PBEsol gives ordered Mg0.25Zn0.75O (Cm) a mean atomic volume of 11.9 Å³ per atom. PBEsol gives ScInAlN3 (P3m1) a mean atomic volume of 10.7 Å³ per atom. PBEsol predicts that WP (P-6m2) has a mean atomic volume of 14.3 Å³ per atom. In the lab, WP (Pnma) shows a volume of 14.39 Å³/atom (diffraction). SevenNet-l3i5+D3(BJ) (machine-learned potential) gives monoclinic indium(II) selenide (C2/m) a mean atomic volume of 26.3 Å³ per atom. PBEsol gives Ga2AlAs3 (Pm) a mean atomic volume of 22.7 Å³ per atom. PBEsol predicts that SrIn2P2 (P6_3/mmc) has a mean atomic volume of 25.7 Å³ per atom. Experiment gives it a volume of 25.86 Å³/atom (90 K, diffraction). PBE+D3(BJ) predicts that Pt3SeS5 (R3) has a mean atomic volume of 17.7 Å³ per atom. PBE gives LaTi2TaO8 (I-4m2) a mean atomic volume of 13.4 Å³ per atom.